DFT results

When Ga6GdNa (P4/mmm, No. 123) is calculated with r²SCAN+D3(BJ), the volume per atom is 18.5 A^3/atom.
We ran GGA-PBEsol on SiO2 (Fd-3m) and found that its effective mass of electrons is 0.59 m₀. Experimentally, SiO2 (amorphous) has an electron mass of 0.5 m_e (film, tunnelling effective mass, thermally grown thin oxide, Fowler-Nordheim tunnelling).
We ran GGA-PBE on PdFe2Ru (P4/mmm, No. 123) (biaxial ε∥ = -1.6%, (001) plane) (remark: doubtful) and found that its average DOS within approximately ±0.4 eV of the Fermi level is 1.242 states/eV per atom, its highest spin magnetic moment among all atomic sites is 2.969 μB, its strain-induced change in total energy is 3.910 meV per atom and its average of the two in-plane principal stresses (tension taken as positive) is -2.433 GPa.
We ran MACE-MPA-0 (machine-learned potential) on WMoO6 (C2/m) (remark: doubtful) and found that its G_VRH is 110.3 GPa, its E_Hill is 279.0 GPa, its highest phonon frequency at q = 0 for the cell used in the calculation is 995.1 cm^-1, its E − E(Cmm2, form 1) is 17.25 meV per atom, its Poisson's ratio from the Hill-averaged bulk and shear moduli is 0.265 and its polycrystalline P-wave velocity is 7.956 km s⁻¹.
When Sr2MgWO6 (Fm-3m) is calculated with revTPSS (remark: doubtful), the hole effective mass (harmonic mean over directions) is 1.333 m₀.
We ran SevenNet-l3i5 (machine-learned potential) on AgInO (P4/mmm, No. 123) and found that its bulk modulus B is 49 GPa.
When SrPbHfTiO6 (Pmmm) (+1.5% biaxial strain in the (001) plane) is calculated with PET-OMAD-S+D3(BJ) (machine-learned potential), the strain-induced change in total energy is 5.796 meV per atom and the average of the two in-plane principal stresses (tension taken as positive) is 4.755 GPa.
When Hf2VN3 (P-3m1) is calculated with MACE-MPA-0 (machine-learned potential), the elastic stiffness c44 is 135.3 GPa, the Poisson's ratio from the Hill-averaged bulk and shear moduli is 0.297, the polycrystalline P-wave velocity is 6.082 km s⁻¹, the polycrystalline transverse sound velocity is 3.268 km s⁻¹ and the ΘD (elastic) is 492.7 K.
When HfBaC2 (R3m, No. 160) is calculated with GGA-PBEsol, the theoretical electronic band gap is 0.00 eV.
When NbW (P21/m, No. 11) is calculated with r²SCAN, the average DOS within approximately ±0.2 eV of the Fermi level is 0.626 states/eV per atom and the mean Fermi velocity ⟨vF⟩ is 6.438 10⁵ m/s.
We ran GGA-PBE on ordered In0.5Al0.5Sb (R3m, No. 160) and found that its elastic stiffness c33 is 82.99 GPa, its elastic stiffness c44 is 20.99 GPa, its Poisson's ratio from the Hill-averaged bulk and shear moduli is 0.264, its Vickers hardness (empirical model) is 3.561 GPa, its polycrystalline P-wave velocity is 3.904 km s⁻¹ and its polycrystalline transverse sound velocity is 2.212 km s⁻¹.
When WTiBi2O8 (C2, No. 5) (uniaxial [010] strain of +2.4%, laterally clamped) is calculated with GGA-PBE, the effective mass of electrons is 0.88 m₀.
When Zn2Co2Ca3P4 (P-3m1, No. 164) is calculated with GGA-PBE, the net spin moment is 0.00 μ_B/atom.
When Pb2CGe (P-4m2, No. 115) is calculated with GGA-PBEsol, the volume per atom is 24.7 A^3/atom.
When GaRbH4 (I-4m2, No. 119) is calculated with LDA, the effective mass of electrons is 0.35 m₀.
We ran GGA-PBEsol on Sc2MgS4 (Fd-3m, No. 227) (relaxed from Fd-3m) and found that its volume per atom is 21.1 A^3/atom. In experiments on Sc2MgS4 (Fd-3m), the volume is 21.43 Å³/atom (diffraction).